PbSiGe2 (space group #115); GGA-PBE (remark: without LO-TO splitting); ω_max(Γ): 337 cm^-1
In2PSb (space group P3m1), +0.5% uniaxial strain along [0001]; GGA-PBE (remark: without LO-TO splitting); ω_max(Γ): 275 cm^-1
GeSi3 (space group P3m1), -3% biaxial strain in the (0001) plane; CHGNet 0.3.0 (machine-learned potential) (remark: without LO-TO splitting); ω_max(Γ): 361 cm^-1; vs measured: Si0.75Ge0.25 (diamond-type random alloy, Fd-3m): highest zone-centre phonon 502 cm⁻¹ (film, 300 K, Raman scattering)
hexagonal cesium magnesium trichloride (space group #194), -2.4% biaxial strain parallel to (0001); GGA-PBE (remark: without LO-TO splitting); ω_max(Γ): 364 cm^-1
Fe4Co3Ni (space group #139); GGA-PBE (remark: without LO-TO splitting); ω_max(Γ): 277 cm^-1
ordered Cd0.5Zn0.5SiO3 (space group #146); MACE-MPA-0 (machine-learned potential) (remark: without LO-TO splitting); ω_max(Γ): 749 cm^-1
Li3LaBi2 (space group #164), +1% biaxial strain parallel to (0001); RPBE (remark: without LO-TO splitting); ω_max(Γ): 322 cm^-1
fluorite-type platinum dialuminide (space group #225), -1% biaxial strain parallel to (001); GGA-PBEsol (remark: without LO-TO splitting); ω_max(Γ): 310 cm^-1
AuBiAsBr (space group #160); SevenNet-0+D3(BJ) (machine-learned potential) (remark: without LO-TO splitting); ω_max(Γ): 262 cm^-1
NbSbO5 (space group #9); MACE-MPA-0 (machine-learned potential) (remark: without LO-TO splitting); ω_max(Γ): 881 cm^-1
double perovskite Cs2AgInBr6 (space group Fm-3m); GGA-PBE (remark: without LO-TO splitting); ω_max(Γ): 157 cm^-1
In3AlGa2N6 (space group P31m); GFN1-xTB (tight binding) (remark: without LO-TO splitting); ω_max(Γ): 494 cm^-1
CsLi2Sb (space group #225); PBE+D4 (remark: without LO-TO splitting); ω_max(Γ): 191 cm^-1
Cu2PbGeS4 (space group #82), -2.4% biaxial strain parallel to (001); GGA-PBEsol (remark: without LO-TO splitting); ω_max(Γ): 350 cm^-1
CaMg7Ge4 (space group P-43m); GGA-PBE (remark: without LO-TO splitting); ω_max(Γ): 305 cm^-1
V4Nb2N3 (space group #12); MACE-MPA-0 (machine-learned potential) (remark: without LO-TO splitting); ω_max(Γ): 586 cm^-1
ordered W0.5Mo0.5SSe (space group #156); PET-OMat-S+D3(BJ) (machine-learned potential) (remark: without LO-TO splitting); ω_max(Γ): 441 cm^-1
Ti2N2ClBr (space group Pmm2), +0.75% biaxial strain in the (001) plane; PBE+D3(BJ) (remark: without LO-TO splitting); ω_max(Γ): 628 cm^-1
KLiSe (space group #129), uniaxial strain ∥ [100]: +1.6%, transverse dimensions constant; r²SCAN+D3(BJ) (remark: without LO-TO splitting); ω_max(Γ): 377 cm^-1
ZrPd5 (space group F-43m); EAM (force field) (remark: without LO-TO splitting); ω_max(Γ): 307 cm^-1
LaScGa2O6 (space group P4/mmm); SevenNet-0 (machine-learned potential) (remark: without LO-TO splitting); ω_max(Γ): 781 cm^-1
rock-salt zinc sulphide; r²SCAN (remark: doubtful; without LO-TO splitting); ω_max(Γ): 61 cm^-1; vs measured: ZnS (F-43m): highest zone-centre phonon 278 cm⁻¹ (at 16 K, by Raman scattering)
RbN2 (space group #139), -1.5% biaxial strain parallel to (100); GGA-PBEsol (remark: without LO-TO splitting); ω_max(Γ): 1975 cm^-1
Sn5S8Se2 (space group P3m1); MACE-MPA-0+D3(BJ) (machine-learned potential) (remark: without LO-TO splitting); ω_max(Γ): 347 cm^-1
CoNi7Si4 (space group P-3m1); PET-OMat-S (machine-learned potential) (remark: without LO-TO splitting); ω_max(Γ): 400 cm^-1
niobium disulphide (NbS2), isolated sheet; PET-OMat-S (machine-learned potential) (remark: without LO-TO splitting); ω_max(Γ): 380 cm^-1
Cu2Al3 (space group P-3m1), +1.6% biaxial strain in the (0001) plane; r²SCAN (remark: without LO-TO splitting); ω_max(Γ): 360 cm^-1
ordered Sn0.25Si0.25Ge0.5 (space group #156); GFN1-xTB (tight binding) (remark: without LO-TO splitting); ω_max(Γ): 306 cm^-1
WMo (space group Cmmm); PET-MAD-S 1.6 (machine-learned potential) (remark: without LO-TO splitting); ω_max(Γ): 217 cm^-1
NbSiC2 (space group #186); PET-MAD-S 1.6 (machine-learned potential) (remark: without LO-TO splitting); ω_max(Γ): 772 cm^-1
PtS2 (space group P-3m1); LDA (remark: without LO-TO splitting); ω_max(Γ): 347 cm^-1; vs measured: PtS2 (P-3m1): highest zone-centre phonon 343 cm⁻¹ (film, Raman)
indium(I) chloride (InCl) (space group #63); MACE-MPA-0 (machine-learned potential) (remark: without LO-TO splitting); ω_max(Γ): 113 cm^-1